DFT results

monoclinic SrCuBiSe3 (P21/m) by DFT (r2SCAN) → volume per atom 27 Å³ per atom
Cs2Rb2AuI2Cl (P2/m) by DFT (PBEsol) → volume per atom 46 Å³ per atom
tetragonal SrMg4 (I4/m) by DFT (PBEsol) → volume per atom 27 Å³ per atom [measured: SrMg4 (P63/mmc): volume = 30.15 Å³/atom (diffraction)]
KNaCu2Br4 (I222) by DFT (r2SCAN) → volume per atom 29 Å³ per atom
tetragonal HfGeN2O (I4mm) by DFT (PBEsol) → volume per atom 15 Å³ per atom
hexagonal Li5Pt (P-62m) by TPSS → volume per atom 15 Å³ per atom
hexagonal BaGaSi (P-6m2) by r2SCAN+D3(BJ) → volume per atom 26 Å³ per atom
rhombohedral Si5Ge3Sn2 (R3m), at 2 GPa by DFT (r2SCAN) → volume per atom 23 Å³ per atom
tetragonal Mg3Zn3Y4Mn2 (I4/mmm) by hybrid DFT (HSE06) → volume per atom 23 Å³ per atom
Al2AuZn3 (R-3m) by DFT (r2SCAN) → volume per atom 16 Å³ per atom
monoclinic Sr2TaNbO7 (Cm) by MACE-MPA-0+D3(BJ) (machine-learned potential) → volume per atom 18 Å³ per atom
rhombohedral Ba2GaAl (R3m) by hybrid DFT (HSE06) → volume per atom 41 Å³ per atom
tetragonal Pd8TeS (P-4), -1.6% equibiaxial strain in (001) by CHGNet 0.3.0 (machine-learned potential) → volume per atom 16 Å³ per atom
monoclinic SbS2 (P21) by rVV10 → volume per atom 25 Å³ per atom
tetragonal KRbH2F4 (I422), at 2 GPa by OFR2 → volume per atom 13 Å³ per atom
rhombohedral Ta2V2C3 (R3m) by hybrid DFT (HSE06) → volume per atom 11 Å³ per atom
LiLuPdSn (F-43m) by HISS+SOC → volume per atom 18 Å³ per atom
RbSc2Cl7 (Cmmm), +1.5% biaxial strain in the (001) plane by DFT (PBEsol) → volume per atom 26 Å³ per atom
CaAg2Ga3 (P6/mmm) by r2SCAN+SOC → volume per atom 19 Å³ per atom
Rb2Cd2F4BrCl (I4mm), at 1 GPa by MACE-MPA-0+D3(BJ) (machine-learned potential) → volume per atom 24 Å³ per atom
tetragonal NbNiSi (P4/nmm) by DFT (PBEsol) → volume per atom 13 Å³ per atom
BaSrO2 (P4/mmm) by optB88-vdW → volume per atom 20 Å³ per atom
trigonal VMn3Sn2C2 (P3m1) by optPBE-vdW → volume per atom 13 Å³ per atom
orthorhombic Co4AlIn2Ge (Pmmm) by DFT (PBEsol) → volume per atom 13 Å³ per atom
tetragonal BaCu2InS4 (I-42m) by DFT (r2SCAN) → volume per atom 22 Å³ per atom
Ga5NPAs3 (Cm) by r2SCAN0+SOC → volume per atom 19 Å³ per atom
tetragonal CrMnAl (I4mm) by DFT (r2SCAN) → volume per atom 12 Å³ per atom
tetragonal SrCdZnSi2 (I-4m2) by DFT (PBEsol) → volume per atom 20 Å³ per atom
rhombohedral HgCd4STe4 (R3m), +1.6% equibiaxial strain in (0001) by GAM → volume per atom 37 Å³ per atom
wurtzite SiC, +2.4% equibiaxial strain in (11-20) by GFN1-xTB (tight binding) → volume per atom 12 Å³ per atom [measured: unstrained SiC (P63mc): volume = 10.34 Å³/atom (diffraction)]
cubic HfSiO4 (F-43m) by DFT (LDA) → volume per atom 23 Å³ per atom [measured: HfSiO4 (I41/amd): volume = 10.73 Å³/atom (diffraction)]
YNi2GeSb (I4mm) by vdW-DF3-opt1 → volume per atom 17 Å³ per atom